First-principles data

We ran r²SCAN on hexagonal CaRh₆SiAs₃ (space group P6̄m2) and found that its EFG tensor eigenvalue V_zz for As is 5.24 ×10²¹ V/m², its EFG asymmetry parameter η at the As site is 1, its abs(C_Q) for As is 39.4 MHz and its highest nuclear quadrupole resonance frequency of arsenic is 22.7 MHz. When monoclinic Ba₂SiAs₂ (space group P2₁/c) is calculated with r2SCAN+rVV10, the mean Bader basin volume V_Bader of Ba is 28.3 Å3, the mean Bader basin volume V_Bader of Si is 19.7 Å3 and the mean Bader basin volume V_Bader of As is 38.4 Å3. When tetragonal La₂RhCu₃Sn₄ (space group P4̄m2) is calculated with r²SCAN, the formation energy per atom is -0.55 eV atom⁻¹. When monoclinic TiMnAu₆ (space group C2/m) is calculated with r²SCAN, the magnetization M is 0.58 μB/atom. When monoclinic CaCuAs₂O₇ (space group P2₁/c) is calculated with r2SCAN+U, the atomic volume is 12.8 Å³ per atom. Measurements on it find a volume of 12.97 Å³/atom (diffraction). When triclinic Mn₃O₄F₂ (space group P1̄) is calculated with r2SCAN+U, the magnetization M is 1.22 μB/atom. We ran r2SCAN+rVV10 on monoclinic Rb₅KF₅ (space group C2/m) and found that its minimum potassium–fluorine bond distance d_min is 2.68 Å and its minimum rubidium–fluorine bond distance d_min is 2.75 Å. When Cd2ZnTe2Se (space group Cmc21) is calculated with r2SCAN+rVV10, the elastic constant C11 is 74.4 GPa, the elastic constant C12 is 41.1 GPa, the elastic constant C13 is 32.6 GPa, the elastic constant C22 is 73.1 GPa, the elastic constant C23 is 31.8 GPa and the elastic constant C33 is 85.2 GPa. When orthorhombic NiAlS₂ (space group I2₁2₁2₁) is calculated with r²SCAN, the electron m* (∥ a) is 1.7 m_e, the conduction-band effective mass along b is 3.0 m_e and the electron effective mass along [001] is 4.9 m_e. When trigonal NbVCAs (space group P3̄m1) is calculated with r²SCAN, the atomic volume is 13.1 Å³ per atom. When Ba3Cu2Zn2As4 (space group P-3m1) is calculated with r2SCAN+rVV10, the shear modulus G is 37.1 GPa, the Young's modulus is 92.2 GPa, the transverse contraction ratio is 0.24, the crystal density is 6.03 g/cm3, the bulk modulus is 59.9 GPa and the A_U is 0.17. We ran r²SCAN on triclinic Y₃TaO₇ (space group P1̄) and found that its average electron effective mass is 2.00 m_e. We ran r2SCAN+rVV10 on monoclinic Ta₂PdSe₂S₄ (space group C2/m) and found that its plasma frequency ω_p is 0.51 eV, its v_F,rms is 2.36 ×10⁵ m/s, its resistivity–mean free path product (ρλ) is 516 ×10⁻¹⁶ Ω m², its smallest intraband plasma frequency is 0.16 eV, its ħω_p (max) is 0.81 eV and its best-axis ρλ is 216 ×10⁻¹⁶ Ω m². When orthorhombic CaPtGe₂ (space group Cmcm) is calculated with r²SCAN, the calculated band gap with SOC is 0.00 eV. When hexagonal Mg₃RuPd₂Ga₃ (space group P6̄2m) is calculated with r²SCAN, the imaginary part of the interband dielectric function at 0.5 eV is 116, the imaginary part of the interband dielectric function at 0.75 eV is 85, the imaginary part of the interband dielectric function at 1 eV is 44, the imaginary part of the interband dielectric function at 1.25 eV is 29, the imaginary part of the interband dielectric function at 1.5 eV is 24 and the imaginary part of the interband dielectric function at 2 eV is 14. We ran r²SCAN on rhombohedral Y₈CO₄N₃ (space group R3̄m) and found that its 4d-projected local density of states at the Fermi level per eV per yttrium atom is 0.40, its 2p-projected local density of states at the Fermi level per eV per carbon atom is 0.073, its 2p-projected local density of states at the Fermi level per eV per oxygen atom is 0.051 and its 2p-projected local density of states at the Fermi level per eV per nitrogen atom is 0.048.